Compound, Space group, System, Functional, Remark, Result, observed
NaIr₂O₆, #162, -, r2SCAN, -, rigidity modulus 29 GPa; tensile modulus 76 GPa, -
RhBe₈Sn₃Si₄As₁₆, #82, -, r²SCANh, -, formation energy per atom -0.24 eV/atom, -
Ba₂GaGeP, #11, -, r2SCAN, -, atomic volume 32.4 A^3/atom, -
Ca₂AlTiSi₂O₉F, #1, -, r2SCAN, -, formation energy per atom -3.38 eV/atom, -
Ti7NbO16, Immm, -, r²SCANh, -, formation energy per atom -3.28 eV/atom, -
Gd₃Al₅O₁₂ garnet, -, interstitial C, r2SCAN, -, binding energy of a single interstitial C atom -7.00 eV; effective volume of one added carbon atom 14.0 Å³; ΔM_tot of the cell on adding one C atom 0.00 Bohr magnetons, -
ScZrN, P-6m2, interstitial He, r2SCAN, -, binding energy of a single interstitial He atom -1.94 eV; effective volume of one added helium atom 6.3 Å³; ΔM_tot of the cell on adding one He atom 0.14 Bohr magnetons, -
MnAl₅, #189, "neutral missing Mn atom, Mn-rich regime", r2SCAN, -, formation energy 1.98 eV, -
Bi3Nb12SbO36, Cm, -, r²SCANh, -, computed band gap including spin-orbit coupling 3.21 eV; density 5.91 g/cm³; formation energy with respect to competing phases 19 meV/atom, -
Zn₁₂HfGe₅O₂₄(1 3̄ 2), #1, -, r2SCAN, may be polar, specific surface energy 1.19 J/m², -
ZrSnO₃, #148, interstitial Co, the study of a defect in HSE06 (with r²SCAN+rVV10's lattice and size correction), -, "donor level below the CBM (HSE06) 0.83 eV; HSE06 defect acceptor level above the VBM 2.15 eV; HSE06 ionization energy of the deepest defect level, measured from the nearer band edge 0.83 eV", -
Zr₇Ta₈MoC₁₆, #2, -, r2SCAN, -, incompressibility 286 GPa, -
CaCu2Si, Pnma, (101) surface, r2SCAN, "on (101), O next to Ca, H to Si", "E_ads(dissociated H₂O, adjacent fragments, r2SCAN) -1.33 eV", -
Y₈AlB₃₂, #44, NM calculation, r2SCAN, -, formation energy per atom -0.54 eV/atom, -
AgAuS₂(1 0 0), #12, -, r2SCAN, -, specific surface energy 0.14 J/m², -
RbSmO₂, #166, -, r2SCAN, -, atomic volume 18.2 A^3/atom, volume 18.23 Å³/atom (diffraction)
SiSe, #12, -, HSE06, -, computed direct band gap 0.66 eV, -
LiAgTiF₆, #150, -, r2SCAN, -, formation energy per atom -3.03 eV/atom, -
BaZn₂Si₂O₇, #63, -, HSE06, -, computed band gap E_g 5.27 eV, -
InAlN2, Pna21, Ni on In's site, "r²SCAN, against HSE06's band edges", -, donor ionisation energy (E_C − E_D) 2.25 eV; acceptor level position above E_v 2.17 eV; distance of the deepest charge transition level from the closer band edge 0.61 eV, -
MgHg₂Te₃, #9, -, r2SCAN, -, density 6.41 g/cm³; formation energy with respect to competing phases 13 meV/atom; atomisation energy per atom 2.05 eV/atom, -
CaNiIn₄, #63, -, r2SCAN, -, formation energy per atom -0.38 eV/atom, -
V₆₄RhAl₃₁C₃₂, #187, -, r2SCAN, -, magnetization M 0.00 μB/atom, -
La₂AlTe, #63, -, r²SCAN+rVV10, -, density 5.60 g/cm³; formation energy with respect to competing phases 36 meV/atom; atomisation energy per atom 4.80 eV/atom; DOS at the Fermi level 0.54 per eV per atom, -